compound & symmetry & theory & remark & result & measured \\
\hline
antimony selenoiodide & Pnma & r²SCAN+rVV10 & - & calculated least direct gap 1.14 eV & - \\
TaInOF4 & C2 & HSE06 hybrid DFT & - & calculated least direct gap 4.17 eV; calculated band gap with spin-orbit coupling 3.98 eV & - \\
Tl2MoO4 & C2 & HSE06 hybrid DFT & - & calculated least direct gap 4.07 eV; calculated band gap with spin-orbit coupling 3.74 eV & - \\
MgTb2SrO5 & Immm & r2SCAN meta-GGA & 4f levels left out & calculated least direct gap 3.84 eV & - \\
calcium indate & Fd-3m & HSE06 hybrid DFT & - & calculated least direct gap 3.58 eV; density 5.57 g/cm³; energy above competing phases -21 meV/atom & CaIn2O4 (orthorhombic, Pnma): band gap = 3.88 eV (powder, diffuse reflectance) \\
UCdCa2O6 & P2_1/c & HSE06 hybrid DFT & - & calculated least direct gap 3.78 eV & - \\
GaAlH6 & R-3 & r2SCAN meta-GGA & - & calculated least direct gap 0.90 eV & - \\
GaY2SbO7 & Imma & r2SCAN meta-GGA & - & calculated least direct gap 3.39 eV & - \\
AsSeI & P2_12_12_1 & HSE06 hybrid DFT & - & calculated least direct gap 2.10 eV & - \\
InK2BrCl2 & Immm & HSE06 hybrid DFT & - & calculated least direct gap 3.57 eV & - \\
RbClF2 & R-3m & HSE06 hybrid DFT & - & calculated least direct gap 5.57 eV & - \\
RbKAu2I4 & I222 & HSE06 hybrid DFT & - & calculated least direct gap 3.55 eV; calculated band gap with spin-orbit coupling 3.02 eV & - \\